Simulation summary

Within GGA-PBEsol, Ag-site Zn (Zn_Ag) in Ag2GeSTe2 (No. 8) (on 1 of 12 sublattice sites) is found to have a calculated electronic gap between occupied and empty levels of 0.000 eV.

Se-site Bi (Bi_Se) (site 2 of 2) in InAlSe2 (No. 9) (on 1 of 16 sublattice sites) was studied in HSE (remark: doubtful: a missing or small moment may come from starting with too little spin, or none), where its calculated electronic gap between occupied and empty levels equals 0.000 eV.

In substituting for Ga (site 1 of 4) in Ga2AlNP2 (Cm) (1 in 12) was studied in OFR2, where its calculated electronic gap between occupied and empty levels equals 0.164 eV.

Within r²SCAN, a neutral missing Te atom (v_Te) (site 2 of 7) in SnGe7SeTe7 (No. 1) (supercell of 32 atoms) (remark: doubtful: a label or description may not fit the structure that was computed) is found to have a calculated electronic gap between occupied and empty levels of 0.000 eV.

Zn substituting for Al (next to 2 P and 2 Sb) in Ga6Al2P7Sb (P1) (1 in 4) was studied in HSE, where its calculated electronic gap between occupied and empty levels equals 0.000 eV.

Sn-site Si (Si_Sn) in stannite-type Cu2CdSnSe4 (x_Si = 12.5%) was studied in r²SCAN, where its calculated electronic gap between occupied and empty levels equals 0.022 eV.

Within HSE, In5Ga3As5Sb3 (No. 8) is found to have a calculated electronic gap between occupied and empty levels of 0.049 eV.

Within DFT-LDA, Ca9Sn3O2 (No. 164) is found to have a calculated electronic gap between occupied and empty levels of 0.072 eV.

HfZrTiPd2Ni2As4 (No. 6) was studied in HSE, where its calculated electronic gap between occupied and empty levels equals 0.000 eV.

P substituting for O (next to 2 Ba and 2 La) in BaLa2O4 (Cmcm) (12.5% P) was studied in optPBE-vdW, where its calculated electronic gap between occupied and empty levels equals 0.000 eV.

Within r2SCANh, O-site F (F_O) (next to 1 Cr) in In2CrTeO8 (No. 65) (on 1 of 16 sublattice sites) is found to have a calculated electronic gap between occupied and empty levels of 1.378 eV, a total spin magnetic moment of the cell of 5 Bohr magnetons and a maximum site-projected spin moment of 2.512 Bohr magnetons.

Within HSE, a neutral missing In atom (v_In) (site 5 of 5) in In5GaP4Sb2 (No. 156) (supercell of 36 atoms) is found to have a calculated electronic gap between occupied and empty levels of 0.000 eV.

Within r²SCAN, a neutral Te-on-Ge antisite (Te_Ge) in PtGeTe (No. 29) (supercell of 24 atoms) is found to have a calculated electronic gap between occupied and empty levels of 0.000 eV.

Sn substituting for Bi in BiGaO3 (Pmc21) (1 in 6) was studied in HSE, where its calculated electronic gap between occupied and empty levels equals 1.307 eV, its total spin magnetic moment of the cell equals 1 Bohr magnetons and its maximum site-projected spin moment equals 0.396 Bohr magnetons.

Within DFT-LDA, CdZnO2 (No. 65) is found to have a calculated electronic gap between occupied and empty levels of 0.000 eV.

Al-site In (In_Al) (next to 4 Sb) in GaAl2PSb2 (No. 156) (on 1 of 18 sublattice sites) was studied in HSE, where its calculated electronic gap between occupied and empty levels equals 0.193 eV.

Within GW (G₀W₀@r2SCAN), a neutral Cu vacancy in CuAuF5 (C2/c) (28-atom cell) is found to have a calculated electronic gap between occupied and empty levels of 1.440 eV.

A neutral interstitial O atom (O_i) in V3Zn2N (No. 213) (supercell of 24 atoms) was studied in PBEsol+U, where its calculated electronic gap between occupied and empty levels equals 0.000 eV.

Se-site As (As_Se) in rock-salt SnSe (on 1 of 16 sublattice sites) was studied in HSE, where its calculated electronic gap between occupied and empty levels equals 0.000 eV.

Within r²SCAN, Ge substituting for Sb (site 2 of 3) in Ga3AlAsSb3 (P1) (1 in 12) is found to have a calculated electronic gap between occupied and empty levels of 0.000 eV.

Within r²SCAN, Te-site Bi (Bi_Te) (next to 1 Au and 2 Ga) in AuGa5Te8 (No. 111) (x_Bi = 12.5%) is found to have a calculated electronic gap between occupied and empty levels of 0.000 eV.

Si-site In (In_Si) in Zn2SnSiP4 (No. 82) (on 1 of 5 sublattice sites) was studied in HSE, where its calculated electronic gap between occupied and empty levels equals 0.000 eV.

Hf-site Nb (Nb_Hf) in HfPdSi (No. 62) (on 1 of 8 sublattice sites) was studied in HSE, where its calculated electronic gap between occupied and empty levels equals 0.000 eV.

Within GGA-PBEsol, a neutral As-on-Ga antisite (site 3 of 4) in In2Ga4PAs5 (P3m1) (36-atom cell) is found to have a calculated electronic gap between occupied and empty levels of 0.000 eV.

Se-site As (As_Se) (site 5 of 6) in Cd2Zn2Se3Te (No. 6) (on 1 of 12 sublattice sites) was studied in r²SCAN, where its calculated electronic gap between occupied and empty levels equals 0.000 eV.

A neutral missing O atom (v_O) (site 6 of 7) in LiTiP2O7 (No. 4) (supercell of 44 atoms) was studied in HSE, where its calculated electronic gap between occupied and empty levels equals 3.044 eV, its total spin magnetic moment of the cell equals 4 Bohr magnetons and its maximum site-projected spin moment equals 0.775 Bohr magnetons.

Within HSEsol, a neutral missing Se atom (v_Se) (site 3 of 5) in a sheet of Hf3Zr2Se10 (supercell of 30 atoms) is found to have a calculated electronic gap between occupied and empty levels of 0.000 eV.

Within GGA-PBEsol, P-site Sb (Sb_P) in BaFe2P2O8 (No. 148) (on 1 of 8 sublattice sites) is found to have a calculated electronic gap between occupied and empty levels of 0.030 eV and a calculated maximum bandgap in the neighbourhood of the Fermi energy of 0.208 eV. Measurements on undoped BaFe2P2O8 (R-3) find an optical gap of 1.5 eV (optical spectroscopy).

A neutral missing Sr atom (v_Sr) in Sr2FeNbO6 (No. 14) (supercell of 40 atoms) was studied in HSE (remark: not the ground state), where its calculated electronic gap between occupied and empty levels equals 0.000 eV.

Within rev-vdW-DF2, a neutral missing Mg atom (v_Mg) (site 2 of 2) in Mg2Sn3ZnO6 (No. 6) (supercell of 24 atoms) is found to have a calculated electronic gap between occupied and empty levels of 0.519 eV.

Within rev-vdW-DF2, Cd2Sn2PSb3 (No. 5) (remark: doubtful: the k-points may have missed a band edge, or a crossing of bands) is found to have a calculated electronic gap between occupied and empty levels of 0.094 eV.

S substituting for F in KFeFCl2 (P4/mmm) (1 in 6) was studied in HSE, where its calculated electronic gap between occupied and empty levels equals 1.714 eV, its total spin magnetic moment of the cell equals 1 Bohr magnetons and its maximum site-projected spin moment equals 3.795 Bohr magnetons.